Crystal; Space group; Method; Remark; Result; measured
orthorhombic Ca2Au2Ga; Immm; r²SCAN; -; "reflectance at 450 nm 65 %; reflectance at 550 nm 73 %; reflectance at 633 nm 72 %; reflectance at 650 nm 72 %"; -
NiAs-type CrSb; P63/mmc; r²SCAN; metallic, and in good metals electrons carry most of the heat; "PBEsol Wiedemann-Franz electronic thermal conductivity κel at room temperature 21 W/(m K); K/μ 1.56; longitudinal elastic wave velocity (vl) 4.53 km s⁻¹; sound velocity vT (shear mode) 2.67 km s⁻¹; Debye velocity 2.95 km s⁻¹; Debye temperature 319 K; minimal lattice thermal conductivity (k_min) 0.72 W/(m K)"; Debye temperature 318 K (single crystal, calorimetric, T^3 term of low-temperature specific heat)
orthorhombic Sc3Mn2Ga9; Immm; r²SCAN; -; ΔHf -0.5 eV/atom; -
monoclinic Ca4Sn5Ge2; P2/m; r²SCAN; -; Fermi-level density of states g(EF) in the presence of SOC 0.36 per eV per atom; -